Calculated properties

## InGaPAs in #156
GW (G0W0@PBE) results
calculated band gap: 0.8 eV

## Ga4TeSe2S in P3m1
PBEsol0 results
calculated band gap: 1.8 eV

## PbS, sheet
HSE06 results
calculated band gap: 2.2 eV

## NiTa2 in #225, +1.6% [001] uniaxial strain
PBEsol results
calculated band gap: 0.0 eV
measured: unstrained NiTa2 (C16, I4/mcm): band gap = 0 eV (a metal, no gap)

## ordered MoSe0.5Te1.5 in #156, -0.8% [0001] uniaxial strain
GW (G0W0@PBEsol) results
calculated band gap: 0.9 eV

## ZnSiO3 ilmenite
HSE06@PBE results
calculated band gap: 5.5 eV

## cubic SrTiO3 in Pm-3m
HSE06 results
calculated band gap: 3.3 eV
measured: band gap = 3.2 eV (powder, photoelectrochemical photocurrent spectrum)

## LiSrGaP2 in I-4m2, -2% uniaxial strain along [110]
PBEsol results
calculated band gap: 0.7 eV

## ScN in #194, external pressure of 10 GPa
GW (G0W0@PBE) results
calculated band gap: 1.5 eV
measured: ScN (Fm-3m) at ambient pressure: band gap = 0.9 eV

## MgCd5Te6 in #156
PBE+D3(BJ) results
calculated band gap: 0.9 eV

## V6PN2 in #162, ordered P-31m structure with 33% unlike-atom pairs
MS2 results
calculated band gap: 0.0 eV

## Sb4S3SeTe2, sheet, uniaxial strain ε_yy = +1.2%, y in-plane and ⊥ shortest lattice vector
LDA results
calculated band gap: 0.5 eV